Calculated properties

tetragonal ordered Sr₀.₈Ba₀.₂S (I4/m); hybrid DFT (HSE06); average volume per atom 28.6 Å³ per atom
gamma-manganous sulfide, at a pressure of 3 GPa; HSE12s (remark: not the ground state); largest atomic spin magnetic moment 4.552 μ_B; vs experiment: MnS (wurtzite, P63mc) at ambient pressure: ordered moment 5 μB (for Mn)
tetragonal MgCoPb (P4/nmm); vdW-DF2; average volume per atom 21.0 Å³ per atom
hexagonal WAs (P6₃/mmc); DFT (LDA); computed bandgap energy 0.00 eV
Cd3Zn2Se5 (I-4m2); hybrid DFT (HSE06); computed bandgap energy 1.80 eV; vs experiment: Cd0.6Zn0.4Se (alloy, hexagonal wurtzite, P63mc): band gap 2.2 eV (film, 300 K, optical transmission)
Zr2Ir3CuSi4 (P-4m2), +2% biaxial strain in the (001) plane; DFT (r2SCAN); density of states within about 0.2 eV of the Fermi energy 0.420 states/eV per atom; average in-plane stress (tensile positive) 2.150 GPa
tetragonal CsRbSnI₆ (P4/nmm); vdW-DF2; configurational energy (F4̄3m ordering taken as zero) -0.872 meV atom⁻¹
monoclinic Y₂SnTe₄ (Cm); DFT (r2SCAN); harmonic average of the effective mass of holes over crystal directions 0.873 m_0
orthorhombic GaAlNBi (Pmn2₁); rev-vdW-DF2; formation energy per atom -0.17 eV/atom
Ca3SO6 (R-3); DFT-PBEsol; Hill shear modulus 53.95 GPa; E_Hill 143.1 GPa; second-order elastic constant C11 233.4 GPa; second-order elastic constant C12 92.72 GPa; second-order elastic constant C13 85.01 GPa
hexagonal Nb₂Cr₃N₅ (P6̄m2); SCAN; density of states within about 0.2 eV of the Fermi energy 0.707 states/eV per atom
PdAu4Ag3 (I4/mmm), +2.4% biaxial strain in the (001) plane; r2SCAN+D3(BJ)+SOC; average volume per atom 16.7 Å³ per atom